How well do first-principles methods describe HoPO4 (I41/amd)?

### Lattice constant c
| source | value | notes |
|---|---|---|
| experiment | 6.031 Å | zircon |
| experiment | 6.034 Å | powder X-ray diffraction |
| experiment | 6.025 Å | tetragonal |
| experiment | 6.018 Å | xenotime, single crystal, single-crystal X-ray diffraction |
| revTPSS | 5.999 Å | calculated |
| optB86b-vdW | 6.022 Å | calculated |
| r2SCAN0 | 5.967 Å | calculated |
| r2SCAN+D3 | 5.984 Å | calculated |
| AM05 | 5.974 Å | calculated |
| r2SCAN | 5.993 Å | calculated |
| HSE06 | 5.983 Å | calculated |
| LDA | 5.93 Å | calculated |
| RPBE | 6.066 Å | calculated |
| optB88-vdW | 6.044 Å | calculated |
| PBE0 | 5.984 Å | calculated |
| PBEsol | 5.975 Å | calculated |
| PBE | 6.033 Å | calculated |
| rev-vdW-DF2 | 6.025 Å | calculated |

### Young's modulus
| source | value | notes |
|---|---|---|
| experiment | 170 GPa | polycrystal, 98% dense |
| PBE0 | 179 GPa | calculated |
| optB86b-vdW | 174 GPa | calculated |
| SCAN | 142 GPa | calculated |
| PBE | 165 GPa | calculated |
| LDA | 191 GPa | calculated |
| vdW-DF2 | 165 GPa | calculated |
| RPBE | 150 GPa | calculated |
| r2SCAN | 184 GPa | calculated |
| revPBE | 154 GPa | calculated |
| vdW-DF3-opt2 | 176 GPa | calculated |
| MS2 | 171 GPa | calculated |
| BLYP | 162 GPa | calculated |
| PBEsol | 177 GPa | calculated |
| HSE06 | 179 GPa | calculated |